Computed values

Cd2SbPS6, neutral Cd vacancy (V(Cd)) in a sheet, cell size N_atoms = 30 by PBE (remark: doubtful) -> WF 6.45 eV
RuVO4 (space group Cmmm), (100)-oriented surface, 13.0 Å slab by PBEsol -> WF 5.35 eV
FeAs2 (space group Pnnm), (010) surface, 18.0 Å film by WC -> WF 4.99 eV
H2CuSO5 (space group P-1), sheet, 2 layers by LDA+U (remark: doubtful) -> WF 6.87 eV
MoCrSiGe (space group P21), (001)-oriented surface, 14.5 Å slab by PBE -> WF 4.19 eV
Ta2NbGe4Si2, (001) thin film, approximately 13 Å thick, indexed in the unit cell of the ordered structure by r2SCAN -> WF 4.37 eV
Cu3Au-type HfIr3, (111)-oriented surface, 4.5 Å slab by PBEsol -> WF 4.64 eV
MnP-type NiGe, (010)-oriented surface, 5.2 Å slab by revPBE -> WF 4.33 eV
B2 VFe, (110)-oriented surface, 8.0 Å slab by LDA -> WF 4.76 eV
ZnSiSb2 (space group R3m), (11-20) surface, 10.7 Å film by r²SCAN+SOC -> WF 4.63 eV
CuO, (101) thin film, ≈8-Å-thick layer by PBE+U -> WF 5.52 eV
Y3Ag2, (100) thin film, approx. thickness 8 Å, Cu instead of the outermost Ag by PBE -> WF 3.29 eV
ZnIn2 (space group I4/mcm), (101)-oriented surface, 8.6 Å slab by LDA -> WF 4.22 eV
HfCr2 (space group P63/mmc), (10-10) surface, 13.0 Å film by r²SCAN+rVV10 -> WF 3.80 eV
TaS2 (space group R-3m), 2D sheet, 1L nanosheet by vdW-DF-cx -> WF 5.12 eV; vs measured: TaS2 (P63/mmc): work function = 5.6 eV
BaZn2As2, (101) thin film, approximately 8 Å thick, indexed in the ordered unit cell, with Bi on the outermost As sites by PW91 -> WF 3.61 eV
ordered Zr0.5Ti0.5Si (space group Pmn21), (100)-oriented surface, 3.7 Å slab by PBEsol -> WF 4.09 eV
R8 Ge, (11-20)-oriented surface, H-terminated 17.5 Å slab by PBE (remark: doubtful) -> WF 4.22 eV
NiCuAl2 (space group P4/mmm), (110)-oriented surface, 6.1 Å slab by WC -> WF 4.71 eV
CoNiAl2 (space group P4/mmm), (110)-oriented surface, 6.1 Å slab by PBE -> WF 4.80 eV
Ni3Fe (space group Pmmn), (100)-oriented surface, 8.0 Å slab by PBE -> WF 4.74 eV
Th3Si2 (space group P4/mbm), (101)-oriented surface, 3.6 Å slab by PBEsol -> WF 3.23 eV
MnNi2Si, (110) thin film, approx. thickness 8 Å, Fe instead of the outermost Mn by LDA -> WF 5.01 eV
YSc2N3 (space group P-3m1), (10-10)-oriented surface, 11.2 Å slab by AM05 -> WF 2.97 eV
beta-MoB2 (space group R-3m), (11-20) surface, 6.0 Å film by r2SCAN -> WF 4.81 eV
ReWS4, 2D sheet by PBEsol -> WF 4.39 eV
W3Ag (space group Cmmm), (010)-oriented surface, 6.6 Å slab by PBE -> WF 4.71 eV
RuRhAl2, (110) thin film, approx. thickness 10 Å, Ge instead of the outermost Al by vdW-DF-cx -> WF 4.75 eV
Ru3Rh (space group Cmcm), (001)-oriented surface, 8.6 Å slab by PBE -> WF 5.07 eV
beta-SbO2, (001)-oriented surface, 9.2 Å slab by PBE+rVV10L -> WF 5.31 eV
WIrO4 (space group Cmmm), (010) surface, 13.4 Å film by PBEsol -> WF 4.88 eV
HfTaN2 (space group P-6m2), (11-20)-oriented surface, 7.6 Å slab by PBE -> WF 4.10 eV